DFT results

Zn4GeSiO8 in I-4, no. 82, neutral Zn interstitial (Zn_i), 28-atom simulation cell, with respect to the elemental phases / MACE-MPA-0 (machine-learned potential) / energy of formation: 3.27 eV
ScGa2AlN4 in P-42m, no. 111, neutral Al on the Sc site (Al_Sc), 32-atom host supercell / vdW-DF-cx / calculated max. energy gap near EF: 2.556 eV / calculated gap between the highest occupied and lowest unoccupied levels: 2.556 eV
Ge2SSe in P21/m, sheet, 2 layers / r²SCAN (remark: doubtful) / effective mass of electrons: 0.24 m0
ordered Sn0.5Si0.5O2 in C222_1, no. 20 / PBE0 / calculated band gap Eg: 5.58 eV
SnGe3 in R3m, (11-20) surface, 6.3 Å film, hydrogen-capped / LDA / calculated smallest valence-to-conduction band gap at the same k-point: 1.480 eV
NiAl in R-3m, no. 166, Al-site Hg (Hg_Al), 1-in-16 replacement / GGA-PBEsol / length of lattice vector a: 2.716 Å / unit cell dimension c: 11.65 Å / ⟨d⟩ from the doped site to its 12 NNs: 2.671 Å / relative variation of the volume per atom: 1.678 %
CdTe / PBE0@PBE / calculated band gap Eg: 2.09 eV; vs experiment: band gap 1.51 eV (single crystal, 300 K, optical absorption)
berndtite (SnS2) in P-3m1, no. 164 / r2SCAN+D3(BJ)-ATM / average volume per atom: 23.2 Å3/atom
bcc Fe in Im-3m, (111) surface, 11.3 Å film / GGA-PBEsol / work function φ: 4.05 eV; vs experiment: work function 4.3 eV (single crystal, (111) face)
Ga2Al4As2PSb3 in Pm, no. 6 / vdW-DF-cx / calculated max. energy gap near EF: 0.329 eV / calculated gap between the highest occupied and lowest unoccupied levels: 0.329 eV
Pb2ZrTiO6 in Amm2, no. 38, (010) face, t_film = 4.0 Å / LDA / E_vac − E_CBM: 3.59 eV
α-CaF2, neutral F monovacancy (V_F), 24-site supercell, μ_Ca at the Ca-rich limit / PET-OMat-S (machine-learned potential) / energy of formation: 0.88 eV
ThCl4 in I4_1/amd, no. 141, (110) face, t_film = 17.9 Å / HSEsol (remark: doubtful: the k-points may have missed a band edge, or a crossing of bands) / calculated band gap Eg: 5.24 eV
VP, (10-10) film, about 8 Å thick, with Se for the outermost P / GGA-PBE (remark: doubtful) / work function φ: 4.12 eV
HfZrSe4 in C2/m, sheet, 1 layer / PBE0@PBE / calculated smallest valence-to-conduction band gap at the same k-point: 1.919 eV
MnCl3 in P3_212, no. 153, 2D form, 1 layer thick / r2SCAN+rVV10 (remark: not the ground state) / net magnetization: 1.00 μB per atom